Within DFT (r2SCAN), the (100) surface of Sc2 Sn1 Te4 [C2/m] (remark: may be polar) is found to have a surface energy per unit area of 0.40 J/m^2.

Within DFT (r2SCAN), Hg1 Mg2 N2 [I4/mmm] is found to have a density of 7.12 g/cm3, an E_hull (compound itself excluded from the hull) of 245 meV per atom and a cohesive energy per atom of 3.06 eV per atom.

Ba2Zn2Sb2O [P63/mmc] was studied in r²SCAN+rVV10, where its net magnetic moment μ equals 0.00 μ_B/atom.

Hf1 Li2 O6 W1 [R3] was studied in DFT (r2SCAN), where its G-modulus equals 87 GPa and its Young's modulus of elasticity equals 213 GPa.

Within r²SCAN+rVV10, Ag1 O6 Ta1 W1 [R3] is found to have an enthalpy of formation of -2.27 eV per atom.

Experimentally, Li1 N1 O3 (R-3c) has a density of 2.38 g/cm³ (298 K). Li1 N1 O3 [R-3c] was studied in rev-vdW-DF2, where its density equals 2.39 g/cm3 and its E_hull (compound itself excluded from the hull) equals -267 meV per atom.

Within DFT (r2SCAN), Ba1 Bi2 O6 [P-31m] is found to have a r2SCAN-BTE κl ∥ a at 300 K of 4.94 W/(m K), a lattice thermal conductivity along the b axis at 300 K (BTE, r2SCAN) of 4.94 W/(m K), a κL,c(300 K) from DFT (r2SCAN) + phonon BTE of 2.62 W/(m K), a thermal-conductivity-weighted median phonon mean free path at 300 K from r2SCAN BTE calculations of 21.9 nm, a directionally averaged lattice thermal conductivity κl at 300 K for a monoisotopic composition (Peierls–Boltzmann equation, r2SCAN) of 4.18 W/(m K) and a four-phonon scattering fraction for heat-carrying modes at 300 K from the Boltzmann transport equation with r2SCAN of 6.7 %.

As measured, Cr (Im-3m) has a density of 7.19 g/cm³ (at STP) and a cohesive energy of 397 kJ/mol (atomization energy). Cr [Im-3m] was studied in DFT (r2SCAN), where its density equals 6.65 g/cm3, its E_hull (compound itself excluded from the hull) equals 0 meV per atom, its cohesive energy per atom equals 3.49 eV per atom and its electronic density of states at the Fermi level N(EF) equals 0.10 per eV per atom.

As measured, Dy1 Sb1 (Fm-3m) has a volume of 29.12 Å³/atom (diffraction). Within DFT (r2SCAN), Dy1 Sb1 [Fm-3m] is found to have a volume per atom of 29.6 Å3/atom.

Ca12Be17O29 [F-43m] was studied in DFT (r2SCAN), where its enthalpy of formation equals -3.06 eV per atom.

Within hybrid DFT (HSE06), Ga3 In2 La3 O12 [Ia-3d] is found to have a net magnetic moment μ of 0.00 μ_B/atom.

Mo2Si [I4/mcm] was studied in DFT (r2SCAN), where its minimum over directions of the phonon-limited resistivity ρ at 300 K (r2SCAN, with SOC correction if any) equals 21.25 uOhm cm.